Calculated properties

Task: estimate the r²SCAN+rVV10 result for Sr4As2O (No. 139).
Answer: volume 27.1 Å³/atom

Q: What does DFT (r2SCAN) give for ReI3 (No. 166)?
A: The volume is 40.0 Å³/atom.
In experiments on ReI3 (P21/m), the volume is 35.92 Å³/atom (diffraction).

Q: What does r²SCAN+rVV10 give for Be3SiS5 (No. 20)?
A: The volume is 16.2 Å³/atom.

Task: estimate the r²SCAN+rVV10 result for Na6LiSc14As7S14 (No. 147).
Answer: volume 19.9 Å³/atom

Q: What does DFT (r2SCAN) give for Ag2MgSiTe4 (No. 31)?
A: The volume is 31.3 Å³/atom.

Q: What does r²SCAN+U give for YCuO3 (Cmme)?
A: The volume is 12.2 Å³/atom.

Task: estimate the HSE06+D3 result for GaSe (No. 164).
Answer: volume 23.6 Å³/atom
When GaSe (P63/mmc) is measured, the volume is 24.13 Å³/atom (diffraction).

Q: What does r²SCAN+rVV10 give for Sn3TeS5 (No. 24)?
A: The volume is 29.5 Å³/atom.

Q: What does r²SCAN+rVV10 give for Fr4SeCl2 (No. 65)?
A: The volume is 50.4 Å³/atom.

Task: estimate the DFT (r2SCAN) result for VCoSi (No. 62).
Answer: volume 11.9 Å³/atom
In the lab, it shows a volume of 12.23 Å³/atom (293 K, diffraction).

Task: estimate the DFT (r2SCAN) result for Hf3InN (No. 63).
Answer: volume 17.7 Å³/atom

Q: What does DFT (r2SCAN) give for TlCu3S2 (No. 164)?
A: The volume is 23.1 Å³/atom.

Q: What does r²SCAN+U give for NaFe4B2N2F10 (P21)?
A: The volume is 11.9 Å³/atom.

Q: What does DFT (PBEsol) give for L10 MgIn?
A: The volume is 22.5 Å³/atom.
Experiment gives it a volume of 23.03 Å³/atom (diffraction).

Task: estimate the DFT (r2SCAN) result for VO (No. 221).
Answer: volume 9.9 Å³/atom
As measured, VO (Fm-3m) has a volume of 8.57 Å³/atom (diffraction).

Q: What does r²SCAN+rVV10 give for ZrTiO4 (No. 13)?
A: The volume is 10.5 Å³/atom.